crystal, symmetry, case, observed, theory, result
TlAsSe2, P21/c, -, -, rev-vdW-DF2, calculated Eg^dir 0.91 eV
Na2ZnGe2Se6, I4/mcm, -, "volume = 25.62 Å³/atom (293 K, diffraction)", revPBE, mean atomic volume 29.4 Å3/atom
Rb4Ge(P2S6)2, C2/c, -, "volume = 27.35 Å³/atom (293 K, diffraction)", LDA, mean atomic volume 24.7 Å3/atom
α-chromium(III) oxide, -, -, formation enthalpy = -1140 kJ/mol, RPBE, heat of formation -1.84 eV per atom
3R-silver gallium oxide, -, -, "AgGaO2 (Pna21): volume = 13.59 Å³/atom (293 K, diffraction)", vdW-DF2, mean atomic volume 13.3 Å3/atom
Sr2Si5N8, Pmn21, -, "optical gap = 4.68 eV (at an unstated temperature, by diffuse reflection, on a powder)", PBE0, calculated Eg^dir 5.26 eV
La3CuO2S3, Pnma, -, "a = 14.032, b = 3.934, c = 12.521 Å (diffraction, on the paper's own axes)", PBE0, cell parameter a 14.044 angstrom; unit-cell parameter b 3.935 angstrom; length of lattice vector c 12.547 angstrom
ilmenite-type nickel(II) titanate, -, -, volume = 10.11 Å³/atom (diffraction), BLYP, mean atomic volume 10.6 Å3/atom
NbS2Cl2, C2/m, -, -, SCAN, calculated Eg^dir 1.72 eV
orthorhombic iodine, -, r2SCAN+rVV10 optimized structure, band gap = 1.3 eV, CAM-B3LYP, calculated Eg^dir 4.66 eV
α-PbAlO(BO3), -, -, -, PBEsol, single-crystal elastic constant C33 143 GPa; single-crystal elastic constant C44 86.0 GPa; single-crystal elastic constant C66 56.9 GPa
chalcopyrite CuGaSe2, I-42d, -, formation enthalpy = -316.6 kJ/mol, MS2, heat of formation -0.43 eV per atom